- wurtzite SiC, under uniaxial strain of -1% in the [0001] direction: DFT-LDA volume 10.0 Å3/atom [expt.: unstrained SiC (P63mc): volume = 10.34 Å³/atom (diffraction)]
- Zr2SbN2 (space group I4/mmm), at 2 GPa: WC DOS within ~0.2 eV of E_F 0.130 states/eV per atom
- Ru3Co2Al5 (space group P2/m), +0.5% uniaxial strain along [100]: revPBE calculated VBM–CBM gap 0.00 eV
- SbB5N6 (space group P-6m2): MACE-MPA-0 (machine-learned potential) (remark: doubtful: it includes the strain energy of another functional's geometry) heat of formation 0.67 eV per atom
- InAl₂Sb₂As (space group #156): PET-OMat-S (machine-learned potential) bulk modulus B_0 49 GPa
- BaMoSb₂ (space group #139): GGA-PBEsol heat of formation -0.38 eV per atom
- TiO₂ (space group #227): DFT-LDA volume 23.8 Å3/atom [expt.: TiO2 (P42/mnm): volume = 10.41 Å³/atom (diffraction)]
- TiNb₂MoCo₈ (space group #115): PET-OMat-S (machine-learned potential) volume 12.4 Å3/atom
- Pb₂HfZrO₆ (space group #123): GGA-PBEsol (remark: doubtful) electron effective mass 0.26 m₀
- Hg₂ZnTe₃ (space group #5), biaxial ε_∥ = +1%, (100) plane: PET-OMat-S (machine-learned potential) minimum optical phonon frequency ω_min at the Γ point (imaginary modes negative) 23.78 cm^-1
- anhydrite (CaSO4) (space group Cmcm), -0.5% biaxial strain in the (100) plane: GGA-PBEsol (remark: without LO-TO splitting) highest Γ-point phonon frequency 1106 cm^-1 [expt.: unstrained CaSO4 (Cmcm): highest zone-centre phonon = 1160 cm⁻¹ (Raman)]
- W₃MoSe₈ (space group #187): PBE+D3(BJ) calculated VBM–CBM gap 0.80 eV
- B3 ZnO: GW (G0W0@PBE) calculated VBM–CBM gap 1.73 eV [expt.: band gap = 3.27 eV (zinc blende)]
- CsKGe₂Cl₆ (space group #123): PBEsol+D3(BJ) calculated VBM–CBM gap 0.50 eV
- ilmenite-type MnTiO₃: GGA-PBEsol magnetic moment per atom 0.00 μ_B/atom
- Ti2Ag (space group I4/mmm), +2% biaxial strain in the (001) plane, other dimensions held: EAM (force field) strain energy E_s 8.870 meV/atom, average of the two in-plane principal stresses (tension taken as positive) 3.761 GPa
- Ta3Mo2 (space group Fmmm): AM05 DOS within ~0.2 eV of E_F 0.790 states/eV per atom
- SnGe₇Se₈ (space group #8), biaxial ε_∥ = +2.4%, (001) plane: r2SCAN+rVV10 lattice parameter a 9.277 angstrom, lattice parameter b 7.876 angstrom, cell length c 10.98 angstrom, volumetric mass density 5.213 g cm⁻³, average nearest-neighbor distance 2.564 angstrom, smallest first-neighbour distance of selenium 2.538 angstrom
- Sr₂CeWS₆ (space group #123), external pressure of 2 GPa: GGA-PBE spin polarization around the Fermi energy -1.17 %
- Zn₃SeTe₂ (space group #156), biaxial ε_∥ = +1%, (0001) plane: r²SCAN volume 27.0 Å3/atom
- Ga₂TeS (space group #166): DFT-LDA DOS within ~0.2 eV of E_F 0.414 states/eV per atom, average band velocity magnitude at E_F 8.778 10⁵ m/s
- InB3N4 (space group P3m1): RPBE DOS within ~0.2 eV of E_F 0.139 states/eV per atom
- NaRb₃H₄ (space group #47), under uniaxial strain of +0.5% in the [010] direction: CHGNet 0.3.0 (machine-learned potential) strain energy E_s 0.052 meV/atom, uniaxial normal stress (compression negative) 0.139 GPa
- SrGaGeH (space group P3m1), -1% biaxial strain in the (10-10) plane: r²SCAN strain energy E_s 1.730 meV/atom, average of the two in-plane principal stresses (tension taken as positive) -1.183 GPa